DFT results

A neutral H interstitial in InSeS (space group P21/c) (24-atom cell) was studied in r²SCAN, where its calculated max. energy gap near EF equals 0.879 eV and its calculated highest occupied to lowest unoccupied eigenvalue gap equals 0.000 eV.
Within HSE06, oxygen-site arsenic in cassiterite (tin dioxide) (1 out of 16) is found to have a calculated max. energy gap near EF of 0.986 eV, a calculated highest occupied to lowest unoccupied eigenvalue gap of 0.986 eV, a total magnetization of the cell of 1 μB and a maximum site-projected spin moment of 0.459 μB. In experiments on undoped SnO2 (P42/mnm), the band gap is 3.5 eV (approximate).
Within HSE06, a neutral Tl vacancy in ThTl2F6 (space group P-62m) (27-atom cell) is found to have a calculated max. energy gap near EF of 5.085 eV and a calculated highest occupied to lowest unoccupied eigenvalue gap of 0.000 eV.
As2 S1 Se2 (space group P1̄, #2) was studied in HSE06+D3(BJ), where its calculated max. energy gap near EF equals 1.020 eV and its calculated highest occupied to lowest unoccupied eigenvalue gap equals 1.020 eV. Measurements on As2 S1 Se2 (amorphous) find an optical gap of 1.94 eV.
Within r2SCAN+D3(BJ), selenium-site arsenic in Ag2 Hg1 S2 Se2 Si1 (space group C2, #5) (1 out of 8) is found to have a calculated max. energy gap near EF of 0.368 eV and a calculated highest occupied to lowest unoccupied eigenvalue gap of 0.000 eV.
ScBi3O6 (space group P21/c) was studied in r2SCAN+rVV10, where its calculated max. energy gap near EF equals 2.673 eV and its calculated highest occupied to lowest unoccupied eigenvalue gap equals 2.673 eV.
Within HSE06, yttrium-site zirconium in yttrium aluminum garnet (YAG) (1 out of 12) is found to have a calculated max. energy gap near EF of 4.545 eV, a calculated highest occupied to lowest unoccupied eigenvalue gap of 1.686 eV, a total magnetization of the cell of 1 μB and a maximum site-projected spin moment of 0.484 μB. Experimentally, undoped Y3Al5O12 (Ia-3d) has a band gap of 6.5 eV.
I substituting for Se (site 4 of 6) in Cd5HgSe6 (space group Cm) (1 in 18) was studied in r2SCAN+rVV10, where its calculated max. energy gap near EF equals 0.695 eV and its calculated highest occupied to lowest unoccupied eigenvalue gap equals 0.000 eV.
Within r2SCAN+rVV10, oxygen-site nitrogen (site 1 of 2) in F2 O4 Pb2 Se1 (space group C2/c, #15) (1 out of 16) (remark: doubtful) is found to have a calculated max. energy gap near EF of 2.141 eV.
Within GGA-PBEsol, a neutral F interstitial in VNb4O12 (space group P1) (34-atom cell) is found to have a calculated max. energy gap near EF of 1.813 eV and a calculated highest occupied to lowest unoccupied eigenvalue gap of 0.093 eV.
As1 Hg1 P1 (space group P3m1, #156) was studied in HSE06+D3(BJ), where its calculated max. energy gap near EF equals 0.792 eV and its calculated highest occupied to lowest unoccupied eigenvalue gap equals 0.792 eV.
Within HSE06, the neutral oxygen vacancy (site 6 of 6) in Au1 I4 O12 Rb1 (space group P1, #1) (periodic cell with 36 atoms) is found to have a calculated max. energy gap near EF of 2.363 eV and a calculated highest occupied to lowest unoccupied eigenvalue gap of 2.363 eV. In experiments on undoped Au1 I4 O12 Rb1 (C2), the band gap is 2.5 eV.